Formula	Space group	System	Theory	Remark	Result	experiment
AuSbV2O7	C2	+3% biaxial strain in the (001) plane	DFT-PBEsol	-	m$_{e}$* 1.94 m0	-
PbHgSSe	P4/mmm	at the lattice parameters of PbCdSSe	DFT-r2SCAN	-	near-Fermi-level density of states (DOS, window half-width ≈ 0.2 eV) 0.232 states/eV per atom; average electron speed at the Fermi level 6.643 10⁵ m/s	-
Ca$_{3}$FeBSi$_{2}$	C2/m	-	DFT-PBE	-	maximum spin magnetic moment on a single atom 1.480 μB	-
C1 Nd1 Rh3	Pm-3m, cubic	(001) biaxial strain, ε = -0.75%	PET-OMat-S (machine-learned potential)	-	mean atomic volume 15.0 A^3/atom	-
cobalt vanadium ruthenium oxide CoV$_{2}$RuO$_{6}$	R3	(0001) plane strained biaxially by +1%	DFT-r2SCAN	doubtful: the run may have ended in a false, metastable or unconverged electronic or spin state	mean atomic volume 9.9 A^3/atom	-
Ni$_{8}$CO	P4/mmm	FM	DFT-r2SCAN	doubtful	formation enthalpy 0.05 eV per atom	-
Ti$_{5}$CN$_{4}$	C2/m	(001) plane strained biaxially by -1%	MACE-MPA-0 (machine-learned potential)	-	energy relative to the unstrained structure 3.680 meV atom⁻¹; average in-plane stress (tensile positive) -6.244 GPa	-
ordered NaTa$_{0.5}$Nb$_{0.5}$O$_{3}$	R3	-	DFT (LDA)	-	m$_{e}$* 2.66 m0	-
ordered Sc$_{0.25}$In$_{0.25}$Al$_{0.5}$N	P3m1	at 1.5 GPa	DFT-PBEsol	-	lowest optical-branch frequency at the BZ center (negative for an imaginary mode) 73.51 1/cm; mean electronic dielectric constant ε$_{∞}$ 5.944; long-wavelength index of refraction (isotropic average) 2.438	-
CdCl2-type CoCl2	R-3m	-	r²SCAN+rVV10	-	maximum spin magnetic moment on a single atom 2.617 μB	ordered moment 3.1 μB (rhombohedral, for Co, neutron diffraction)
HfTiCl8	P2	-	DFT-HSE06	-	calculated min. direct gap 3.712 eV	-
bismuth iron aluminum oxide Bi$_{2}$FeAlO$_{6}$	R3	-	DFT-PBEsol	not the ground state; doubtful	m$_{e}$* 5.33 m0	-
monoclinic zirconium oxide	P2$_{1}$/c	(010) plane strained biaxially by +0.8%	DFT-PBEsol	doubtful	directional harmonic mean hole mass ⟨1/m$_{h}$*⟩⁻¹ 2.521 m0	-
Pr2AuO4	I4/mmm	-	SCAN	-	near-Fermi-level density of states (DOS, window half-width ≈ 0.2 eV) 0.173 states/eV per atom; electron spin polarization in an energy window around E$_{F}$ 68.07 %; maximum spin magnetic moment on a single atom 1.853 μB	-
SbFeO$_{3}$	R3c	-	PBE+U	-	mean atomic volume 13.4 A^3/atom	-
barium lead hafnium oxide BaPbHf$_{2}$O$_{6}$	P4/mmm	-	MS2	-	calculated min. direct gap 3.752 eV	-
ordered In$_{0.5}$Al$_{0.5}$P$_{0.5}$Sb$_{0.5}$	Pmm2	-	revPBE+D3(BJ)	-	lowest optical-branch frequency at the BZ center (negative for an imaginary mode) 59.27 1/cm	-
Ho-Ni-Ga compound Ho$_{4}$NiGa$_{12}$	Im$\bar{3}$m	-	DFT-PBE	-	a-axis lattice constant 8.571 Å	-
In$_{3}$BP$_{4}$	R3m	-	DFT-PBEsol	-	mean atomic volume 21.9 A^3/atom	-
GeSi$_{2}$	P3m1	-	DFT-PBEsol	-	mean atomic volume 20.8 A^3/atom	-
Ba2TiHfO6	Fm-3m	-	DFT-PBE	-	D$_{calc}$ 7.153 g/cc; average distance from each atom to its closest neighbor 2.194 Å; a-axis lattice constant 8.215 Å; mean Hf-site bond distance (CN = 6) 2.104 Å	-
ordered GaTe$_{0.25}$Se$_{0.5}$S$_{0.25}$	P3m1	-	PBE+D3(BJ)	-	formation enthalpy -0.51 eV per atom	-
Ge$_{2}$C$_{3}$	R$\bar{3}$m	at the lattice parameters of Si$_{2}$C$_{3}$	DFT (LDA)	-	calculated VBM–CBM gap 0.00 eV	-
thallium lead telluride Tl$_{4}$PbTe$_{3}$	I4/mcm	(001) plane strained biaxially by +1.5%	PBE0	-	calculated VBM–CBM gap 1.26 eV	unstrained Tl4PbTe3 (tetragonal, I4/mcm): band gap 0.19 eV (single crystal, ellipsometry / UV-vis diffuse reflectance)
HfCoSi	F-43m	-	DFT-PBEsol	-	elastic Debye temperature θ$_{D}$ 308.6 K	-
fluorite calcium fluoride	-	(001) plane strained biaxially by -2.4%	DFT-PBEsol	-	D$_{calc}$ 3.374 g/cc; average distance from each atom to its closest neighbor 2.320 Å; shortest Ca nearest-neighbour distance 2.320 Å; longest center-to-vertex distance in the Ca coordination polyhedron 2.320 Å; strain component in the direction normal to (001) 1.442 %	unstrained CaF2 (Fm-3m): density 3.18 g/cm³ (natural)
ordered Ga$_{0.5}$Al$_{0.5}$Sb	R3m	-	DFT-PBEsol	-	mean atomic volume 29.0 A^3/atom	-
SnSi$_{5}$Ge$_{6}$	Cm	[100] axis strained uniaxially by +2.4%	DFT-PBE	-	mean atomic volume 23.6 A^3/atom	-
ordered YAlGe$_{0.75}$Si$_{0.25}$	Amm2	-	DFT (LDA)	-	mean atomic volume 19.0 A^3/atom	-
tantalum niobium tungsten carbide Ta$_{2}$NbWC$_{4}$	P$\bar{6}$m2	-3% biaxial strain parallel to (0001), zero out-of-plane strain	DFT-PBE	-	calculated VBM–CBM gap 0.00 eV	-
cubic lead titanium oxide	-	optimization started from an orthorhombic Pmmm cell	DFT-r2SCAN	-	average distance from each atom to its closest neighbor 2.133 Å; a-axis lattice constant 3.940 Å; smallest separation between any lead atom and another atom 2.786 Å	a = 3.97 Å (cubic)
HfZrSi2S8	P422	-	DFT-PBEsol	-	D$_{calc}$ 4.493 g/cc; average distance from each atom to its closest neighbor 2.253 Å; a-axis lattice constant 6.268 Å; c lattice constant 5.479 Å; mean Si-site bond distance (CN = 4) 2.175 Å	-